With HSE06, we obtain for HgSe [P3221] (+1.6% uniaxial strain along [1-100]) a cell length a of 4.576 Å, a c of 9.914 Å, a theoretical density of 7.825 g/cc, a mean nearest-neighbour distance of 2.491 Å, a min. Hg–1NN distance of 2.489 Å and a maximum first-shell Hg–neighbour separation r_max of 2.494 Å. In the lab, unstrained HgSe (sphalerite, F-43m) shows a density of 8.25 g/cm³.

Calculations on Al5NPAs3 [R3m] (at 1.5 GPa) with HSE06 yield a cell length a of 3.791 Å, a c of 46.65 Å, a theoretical density of 3.471 g/cc, a mean nearest-neighbour distance of 2.253 Å, a min. As–1NN distance of 2.375 Å and a maximum first-shell As–neighbour separation r_max of 2.429 Å.

With PBEsol, we obtain for WMn2B4 [Immm] a cell length a of 2.999 Å, a b lattice parameter of 3.064 Å, a c of 12.76 Å, a theoretical density of 9.547 g/cc, a mean nearest-neighbour distance of 1.958 Å and a min. W–1NN distance of 2.333 Å.

With HSE06, we obtain for SiC [P3m1] a cell length a of 3.073 Å, a c of 12.57 Å, a theoretical density of 3.238 g/cc and a mean nearest-neighbour distance of 1.882 Å. Measurements on SiC (alpha, wurtzite, P63mc) find a density of 3.21 g/cm³ (300 K).

With HSE06, we obtain for Sr2MnWO6 [P21/c] (remark: not the ground state) a cell length a of 5.667 Å, a b lattice parameter of 5.691 Å, a c of 9.803 Å, a theoretical density of 6.558 g/cc, a mean nearest-neighbour distance of 2.059 Å and a conventional-cell β of 125.2 degrees. Experiment gives it a = 5.676 Å (powder, 295 K, X-ray diffraction, on the paper's own axes). Experiment gives Sr2MnWO6 (cubic, (NH4)3FeF6 type, Fm-3m) a density of 6.59 g/cm³ (calculated from lattice constant).

With r²SCAN+D3(BJ), we obtain for NbW3Se7Te [P3m1] (-1.5% uniaxial strain along [1-100]) a cell length a of 3.322 Å, a c of 26.46 Å, a theoretical density of 8.618 g/cc, a mean nearest-neighbour distance of 2.551 Å, a min. Nb–1NN distance of 2.546 Å and a maximum first-shell Nb–neighbour separation r_max of 2.773 Å.

With r2SCAN, we obtain for BaSrNi2Zn2Ge4 [C222] (at 8 GPa) a cell length a of 5.883 Å, a b lattice parameter of 10.25 Å, a c of 5.893 Å, a theoretical density of 7.136 g/cc, a mean nearest-neighbour distance of 2.585 Å and a min. Sr–1NN distance of 3.209 Å.

With r2SCAN, we obtain for TiNbMo6 [P4/mmm] a cell length a of 4.480 Å, a c of 6.335 Å, a theoretical density of 9.357 g/cc, a mean nearest-neighbour distance of 2.742 Å, a min. Mo–1NN distance of 2.741 Å and a maximum first-shell Mo–neighbour separation r_max of 2.746 Å.